Calculated properties

With DFT (PBEsol), we obtain for InGa5P5As (P3m1) (remark: doubtful) a ⟨ε_∞⟩ of 11.32, a lattice thermal conductivity at 300 K, averaged over x, y and z of 29.99 W m⁻¹ K⁻¹, a κ_L perpendicular to c at 300 K of 34.96 W m⁻¹ K⁻¹, a κ_ph ∥ c at 300 K of 20.05 W m⁻¹ K⁻¹, a directionally averaged lattice thermal conductivity at 300 K without isotope scattering of 31.09 W m⁻¹ K⁻¹ and a long-wavelength index of refraction (isotropic average) of 3.365. With DFT (PBEsol), we obtain for BaPb3Te4 (barium lead telluride) (#65) a VRH shear modulus G of 21.30 GPa, a Young's modulus E in the Hill approximation of 54.43 GPa, a Poisson's ratio ν_H in the Hill approximation of 0.278, a polycrystalline longitudinal sound velocity of 3.057 km s⁻¹ and a speed of sound (shear waves, polycrystal) of 1.696 km s⁻¹. Calculations on CaZn7S5Se3 (#156) with DSH yield a computed E_g^dir of 2.954 eV. With PBE0-1/3, we obtain for Ba2InRh3O8 (barium indium rhodium oxide) (#160) a B_0 of 131 GPa. With M06, we obtain for ScAuGe (scandium gold germanide) (#216) a computed band gap of 1.06 eV. With optPBE-vdW, we obtain for ZnSe (zinc selenide) (#180) a mean atomic volume of 21.7 Å3/atom. When ZnSe (F-43m) is measured, the volume is 22.76 Å³/atom (diffraction). With hybrid DFT (HSE06), we obtain for Mo2B3 (molybdenum boride) (#44) a density of states N(E) averaged over approximately E_F ± 0.2 eV of 0.265 states/eV per atom. With hybrid DFT (HSE06), we obtain for PtSn intermetallic (#62) a mean atomic volume of 19.3 Å3/atom. Measurements on PtSn (P63/mmc) find a volume of 19.91 Å³/atom (diffraction). With DFT (PBEsol), we obtain for In2Al2PAs3 (P3m1) (+1.2% biaxial strain in the (10-10) plane) a lowest optical phonon frequency at Γ (imaginary shown as negative) of 40.42 cm^-1. Calculations on Sr6AlFeO2 (Fm-3m) (-0.5% uniaxial strain along [111]) with DFT (r2SCAN) (remark: doubtful: the cell isn't fully relaxed; without LO-TO splitting) yield a highest phonon wavenumber at q = 0 (without LO–TO splitting) of 236 cm^-1. With HISS, we obtain for V2WB6 (vanadium tungsten boride) (#166) a lowest optical phonon frequency at Γ (imaginary shown as negative) of 220.0 cm^-1. With BLYP, we obtain for Ta7Pt intermetallic (#139) (-0.5% uniaxial strain along [100]) a density of states N(E) averaged over approximately E_F ± 0.2 eV of 0.742 states/eV per atom, a strain-induced change in total energy of 0.259 meV/atom and an applied uniaxial stress (σ > 0 for tension) of -0.909 GPa. Calculations on ZrMoW4 intermetallic (#216) with hybrid DFT (HSE06) yield a computed band gap of 0.00 eV. With EAM (force field), we obtain for TiTaW6 intermetallic (#38) a mean atomic volume of 16.3 Å3/atom. Calculations on Zr5Te (zirconium telluride) (#12) with DFT (r2SCAN) (remark: without LO-TO splitting) yield a highest phonon wavenumber at q = 0 (without LO–TO splitting) of 194 cm^-1. With DFT (r2SCAN), we obtain for TaPdNi2Ge2 (tantalum palladium nickel germanide) (#99) (remark: without LO-TO splitting) a highest phonon wavenumber at q = 0 (without LO–TO splitting) of 283 cm^-1. Calculations on SbOCl2Br (#12) with DFT (r2SCAN) yield a ⟨ε_∞⟩ of 3.878 and a long-wavelength index of refraction (isotropic average) of 1.969. With SCAN+rVV10, we obtain for Sr2CuO4 (strontium copper oxide) (#139) (at 16 GPa) a mean atomic volume of 11.7 Å3/atom. With hybrid DFT (HSE06), we obtain for In2GaAlSb2AsP (Cm) a mean atomic volume of 27.9 Å3/atom. Calculations on NiAgCu2 (P4mm) with EAM (force field) yield a lowest optical phonon frequency at Γ (imaginary shown as negative) of 91.18 cm^-1. Calculations on SiGe (#156) (at 1.5 GPa) with GW (G0W0@PBEsol) yield a computed band gap of 0.92 eV. In experiments on Si0.5Ge0.5 (alloy, amorphous), the optical gap is 1.43 eV (film, hydrogenated a-Si,Ge:H, about 50 at.% Ge, magnetron sputtered, Tauc plot). Calculations on Ag5BiF8 (silver bismuth fluoride) (#12) (on the lattice of Ag5InF8) with DFT (r2SCAN) yield a computed E_g^dir of 1.940 eV. Calculations on thortveitite-type Sc2Si2O7 (at 3 GPa) with hybrid DFT (HSE06) yield a computed E_g^dir of 6.663 eV. With DFT (LDA), we obtain for YScO2H2 (P-4m2) a ΔH_f of -2.53 eV atom⁻¹.